Q: What does GGA-PBEsol give for triclinic HgGaAlTe2SSe (P1) (remark: doubtful)?
A: The ⟨ε∞⟩ is 9.371 and the isotropically averaged refractive index n(λ → ∞) is 3.061.

Task: estimate the r²SCAN result for monoclinic Lu2ZrO5 (C2/c).
Answer: lowest optical-branch frequency at the BZ center (negative for an imaginary mode) 84.88 1/cm

Q: What does GGA-PBEsol give for tetragonal BSi2P (I-42d)?
A: The Debye temperature ΘD from the average sound velocity is 795.8 K.

Task: estimate the HSE result for cubic Rh7Ga (Fm-3m) (remark: without LO-TO splitting).
Answer: ω_max(Γ) 265 1/cm

Q: What does HSE give for rhombohedral ordered Mg0.4Zn0.6S0.2Te0.8 (R3m)?
A: The ΔEf is -0.78 eV per atom.

Task: estimate the GGA-PBEsol result for rocksalt strontium telluride (Fm-3m).
Answer: calculated direct gap Eg,dir 2.289 eV
In the lab, it shows a smallest direct gap of 3.6 eV (optical spectroscopy).

Task: estimate the r²SCAN result for orthorhombic ordered Mg0.5Cd0.25Zn0.25Se0.5S0.5 (Amm2).
Answer: static dielectric constant 7.9

Q: What does r²SCAN give for tetragonal MgRh2NiC (P4/mmm)?
A: The mean atomic volume is 12.3 Å³/atom.